Simulation summary

PBE0 gives InGaAlP3 in Cc, no. 9 a computed band gap of 2.99 eV.
DFT-PBEsol predicts that GaIn3As3Sb in Cm, no. 8 has an elastic Debye temperature of 241.4 K.
As measured, unstrained AlSb (F-43m) has a highest zone-centre phonon of 319 cm⁻¹ (infrared reststrahlen reflectivity). DFT-r2SCAN predicts that AlSb in F-43m (-3.6% biaxial strain in the (001) plane, other dimensions held) (remark: without LO-TO splitting) has a highest zone-center phonon frequency of 346 cm-1.
PBEsol+DMFT predicts that SrMn2Sb2 in P-3m1, no. 164 (remark: not the ground state) has a largest lasting moment of a d shell in the paramagnet of 3.676 μB and a largest instantaneous moment of a d shell of 3.797 μB.
rev-vdW-DF2+U predicts that YAsV2O8 in I-4m2, no. 119 has a hole mass (harmonic mean over directions) of 1.536 m_e.
SevenNet-0 (machine-learned potential) gives Sn3Ge2Pb in I-4m2, no. 119 a lowest optical phonon at the zone centre (negative if imaginary) of 28.52 cm⁻¹.
DFT (LDA) gives SiBiTe3 in R-3, no. 148 a volume of 31.8 Å³/atom.
DFT-PBEsol gives CdGaAlSTeSe2 in P1, no. 1 a hole mass (harmonic mean over directions) of 0.649 m_e, a shear modulus (Hill average) of 19.03 GPa, a Young's modulus (Hill average) of 48.33 GPa, a highest zone-centre vibration of the computed cell of 406.5 cm⁻¹, an energy of mixing from CdGaAlSSe3 and CdGaAlSTe3 in the P1 structure of 7.056 meV/atom and a Poisson's ratio (Hill average) of 0.270.
rMGGAC predicts that Ga2S5 in C2/m, no. 12 (remark: doubtful) has a hole mass (harmonic mean over directions) of 0.992 m_e.
DFT-r2SCAN predicts that Li2TaBiO6 in R3, no. 146 has a formation energy of -2.12 eV/atom.
In the lab, SnS2 (P-3m1) shows a smallest direct gap of 2.88 eV (optical measurement). vdW-DF2 gives SnS2 in Pnnm, no. 58 a computed smallest direct gap of 0.596 eV.
DFT-PBEsol predicts that CsRbNaIrCl6 in F-43m, no. 216 has a mean electronic relative permittivity of 3.287, a long-wavelength refractive index (mean over directions) of 1.813 and a birefringence (extraordinary less ordinary index) of 0.000.
DFT-PBEsol predicts that In2PbI4 in C2/m (remark: doubtful) has a lattice constant c of 8.807 Å.
DFT (LDA) gives TiBiS2 in P-6m2 a density of states within about 0.2 eV of the Fermi level of 0.690 states/eV per atom, a mean Fermi velocity of 4.353 10⁵ m/s and a largest spin moment on one atom of 0.000 μB.
HISS predicts that RuNiCuGa in F-43m has a lowest optical phonon at the zone centre (negative if imaginary) of 206.7 cm⁻¹.
DFT-PBEsol gives CSi9 in R3m a bulk modulus of 99 GPa.
DFT-HSE06 predicts that Cu2CdSiS2Se2 in Fmm2 (at 2 GPa) has a computed band gap of 1.98 eV.
DFT-HSE06 gives Mo2RuCu in Fm-3m, no. 225 a density of states within about 0.2 eV of the Fermi level of 0.837 states/eV per atom and a mean Fermi velocity of 4.148 10⁵ m/s.
B3LYP predicts that KNaCdO2 in C2/m, no. 12 has a computed smallest direct gap of 2.733 eV, a shear modulus (Hill average) of 19.53 GPa, a Young's modulus (Hill average) of 49.26 GPa, a Poisson's ratio (Hill average) of 0.261, a longitudinal speed of sound in a polycrystal of 3.954 km/s and a transverse speed of sound in a polycrystal of 2.248 km/s.
rVV10 predicts that Ta2SiP in P4mm, no. 99 has a formation energy of -0.36 eV/atom.
DFT-PBEsol gives ScZnCoGa in F-43m, no. 216 a volume of 14.1 Å³/atom.
DFT-r2SCAN predicts that GaAlAsSb in Pmc2_1, no. 26 has a lowest optical phonon at the zone centre (negative if imaginary) of 53.82 cm⁻¹.
DFT-r2SCAN gives CdPb4Te5 in I4/mmm, no. 139 a density of 7.794 g/cm³, a mean distance to the nearest neighbour of 3.124 Å, a lattice constant a of 4.583 Å, a lattice constant c of 32.04 Å and a mean distance from the Pb site to its 6 nearest neighbours of 3.246 Å.
PET-OMat-S (machine-learned potential) predicts that ε-Co3N ((11-20)-plane biaxial strain: -1.5%) (remark: without LO-TO splitting) has a highest zone-center phonon frequency of 570 cm-1.
DFT-r2SCAN predicts that AgSnGaF6 in P312, no. 149 (under an applied pressure of 10 GPa) (remark: without LO-TO splitting) has a highest zone-center phonon frequency of 560 cm-1.
SevenNet-l3i5 (machine-learned potential) gives SrCuFeB2 in I-4m2, no. 119 (remark: without LO-TO splitting) a highest zone-center phonon frequency of 570 cm-1.
BEEF-vdW gives RbTcF6 in Fm-3m, no. 225 ((110)-plane biaxial strain: +2%) a volume of 27.2 Å³/atom.
DFT-PBEsol gives Cu2AgAl3 in P4/mmm, no. 123 a formation energy of -0.12 eV/atom.
HSE06+BSE gives Ag3ScCl6 in R-3, no. 148 a binding energy of the lowest direct exciton of 0.664 eV, an energy of the lowest bright exciton of 3.814 eV and a refractive index at 589 nm with excitons of 2.174.
SCAN0 gives CdZn2O3 in P3m1 a computed smallest direct gap of 2.313 eV.
PET-OMat-S (machine-learned potential) gives PdAuCoSn2 in P3m1, no. 156 a lowest optical phonon at the zone centre (negative if imaginary) of 68.37 cm⁻¹.
DFT-PBEsol gives Sr2OsGa in R3m, no. 160 a phonon-limited resistivity at 300 K of 27.5 μΩ cm.